Ba2NF in R-3m, at 4 GPa by PET-OMAD-S (machine-learned potential) → atomic volume 20.9 A^3/atom
LiCuInAlTe4 in I-4, +1% uniaxial strain along [110] by DFT (r2SCAN) → atomic volume 30.2 A^3/atom
Cs2SnCl4Br2 in C2/m by r2SCAN+D3(BJ) → atomic volume 32.1 A^3/atom
Cs2AuBr in Cmcm by hybrid DFT (HSE06) → atomic volume 46.7 A^3/atom
Li2TlGaTe4 in I-4, +2% uniaxial strain along [001] by PBEsol+D3 → atomic volume 30.5 A^3/atom
KAsS2 in P-3m1 by SCAN → atomic volume 22.9 A^3/atom
BeTe in F-43m, +2.4% biaxial strain in the (110) plane by r2SCAN+D3(BJ) → atomic volume 23.0 A^3/atom
K2AuBr2Cl2 in Cmmm, -0.5% biaxial strain in the (001) plane by r2SCAN+D4+SOC → atomic volume 30.6 A^3/atom
TiNiPd2 in P4/mmm, at 3 GPa by PET-OMat-S (machine-learned potential) → atomic volume 13.8 A^3/atom
MoPd3Se8 in R-3 by DFT (r2SCAN) → atomic volume 19.9 A^3/atom
KNaTiF6 in P312, +1% biaxial strain in the (10-10) plane by DFT (r2SCAN) → atomic volume 16.6 A^3/atom
InN in F-43m, -2.4% uniaxial strain along [111] by r2SCAN+D4 → atomic volume 15.4 A^3/atom; vs expt.: unstrained InN (P63mc): volume = 15.39 Å³/atom (diffraction)